{"formula": "MnSc2O2I4", "sg": "P-4m2", "xc": "r2SCAN+rVV10", "ρ [g/cc]": 4.97, "energy relative to competing phases [meV per atom]": 82, "cohesive energy of the solid [eV atom⁻¹]": 4.68}
{"formula": "tetragonal BiZnO2Cl", "sg": "P4mm, tetragonal", "xc": "r2SCAN+rVV10", "average volume per atom [Å³/atom]": 17.6}
{"formula": "Ba2Fe2Al2H13", "sg": "P-6", "xc": "r2SCAN meta-GGA", "ρ [g/cc]": 3.83, "cohesive energy of the solid [eV atom⁻¹]": 2.95, "DOS at EF [per eV per atom]": 0.128}
{"formula": "cubic CrS2", "sg": "Pa-3, cubic", "xc": "DFT (PBE)", "total magnetic moment per atom [μB/atom]": 0.69}
{"formula": "Mn2GeSe4", "sg": "P-42m", "xc": "r2SCAN meta-GGA", "transport spin polarization for the optimal current direction [%]": 0.0, "max. AM spin splitting [eV]": 0.00, "mean altermagnetic spin-splitting energy ⟨ΔE⟩ [eV]": 0.000, "energy by which the lowest altermagnetic ordering is favored over its best non-AM competitor [meV per magnetic atom]": -5.2}
{"formula": "rhombohedral Sc6NpO12", "sg": "R-3, rhombohedral", "xc": "DFT (PBEsol)", "ρ [g/cc]": 5.25}
{"formula": "Y2Mo3Si4", "sg": "P21/c", "xc": "r2SCAN meta-GGA", "calculated energy gap [eV]": 0.00}
{"formula": "BaCuBi", "sg": "P63/mmc", "xc": "HSE06 hybrid DFT", "average volume per atom [Å³/atom]": 31.1, "experiment": "volume 30.43 Å³/atom (diffraction)"}
{"formula": "ZrSnSe3", "sg": "R-3", "xc": "HSE06+D3", "heat of formation [eV atom⁻¹]": -1.00}
{"formula": "hexagonal KBa2Ag6", "sg": "P6/mmm, hexagonal", "xc": "r2SCAN meta-GGA", "ρ [g/cc]": 5.97, "energy relative to competing phases [meV per atom]": 37, "cohesive energy of the solid [eV atom⁻¹]": 2.63, "DOS at EF [per eV per atom]": 0.28}
{"formula": "hexagonal CoS", "xc": "r2SCAN meta-GGA", "average volume per atom [Å³/atom]": 13.1, "experiment": "volume 12.66 Å³/atom (diffraction)"}
{"formula": "PbMgSiTe4", "sg": "I-4", "xc": "r2SCAN+rVV10", "total magnetic moment per atom [μB/atom]": 0.00}